Simulation summary

Compound; Space group; Case; experiment; Theory; V/N [A^3/atom]
cubic Nb3 Sb1; Pm-3n, no. 223; biaxial ε_∥ = -1%, (111) plane; unstrained Nb3 Sb1 (Pm-3n): volume 18.19 Å³/atom (diffraction); PBEsol; 17.8
trigonal Cu1 Ga1 O2; P3m1, no. 156; -; Cu1 Ga1 O2 (R-3m): volume 11.32 Å³/atom (diffraction); r2SCAN+D3(BJ)-ATM; 11.8